Simulation summary

r2SCAN predicts that O6 Te1 Tl6 in R3̄ (+1.5% [11̄00] uniaxial strain) has a calculated bandgap of 1.8 eV.
PBEsol predicts that BaAlGeH in P3m1 (-2.25% uniaxial strain along [0001]) has a V/N of 20 Å³ per atom. Measurements on unstrained BaAlGeH (P3m1) find a volume of 21.32 Å³/atom (300 K, diffraction).
PBEsol predicts that SrY in Cmmm has a V/N of 38 Å³ per atom.
LDA gives Ba1 S2 Sn1 in P2₁/c a unit-cell parameter a of 5.994 Å, a lattice constant b of 11.87 Å, a length of lattice vector c of 6.144 Å, a calculated density of 4.907 g/cc, an average nearest-neighbour interatomic distance of 2.666 Å and a cell angle beta (conventional cell) of 97.59 °. In experiments on it, a = 6.092, b = 12.162, c = 6.246 Å (monoclinic, P21/c setting, powder XRD, on the paper's own axes) and the density is 4.65 g/cm³ (monoclinic, calculated from X-ray cell).
LDA predicts that pyrochlore lanthanum dititanate (+0.5% [110] uniaxial strain) has a V/N of 12 Å³ per atom. Measurements on unstrained La2Ti2O7 (P21) find a volume of 12.65 Å³/atom (diffraction).
LAK gives Ba2 Hf1 O6 Zr1 in P4/mmm a V/N of 15 Å³ per atom.
HSE06@PBE predicts that Hg1 O2 Pt1 in P2₁/c (+2% [010] uniaxial strain) has a calculated lowest direct band-gap energy E_dir of 1.875 eV.
PBE+D3(BJ) predicts that Mo1 Se2 Te2 W1 in P3m1 (at 1.5 GPa) has a calculated lowest direct band-gap energy E_dir of 1.239 eV.
PBEsol predicts that Mo1 Si6 W2 in C222 (under biaxial strain of +3% in the (001) plane) has a V/N of 14 Å³ per atom.
PBEsol predicts that C1 Nb1 Si1 Ta1 in R3m has a V/N of 14 Å³ per atom.
PBEsol gives Al1 Ga1 N6 Sc4 in P4/nmm (under biaxial strain of -0.75% in the (100) plane) an energy relative to the unstrained structure of 1.967 meV per atom and an average in-plane stress (σxx + σyy)/2 (tensile > 0) of -3.797 GPa.
PBEsol predicts that Co1 Cu1 Ni1 in I4mm (under biaxial strain of +2% in the (100) plane, other dimensions fixed) has a DOS near EF (about ±0.2 eV) of 0.913 states/eV per atom, a mean Fermi velocity ⟨vF⟩ of 3.104 10⁵ m/s, a spin polarization near the Fermi level of -65.49 %, a maximum local spin moment of 1.672 μB and an average in-plane stress (σxx + σyy)/2 (tensile > 0) of 8.658 GPa.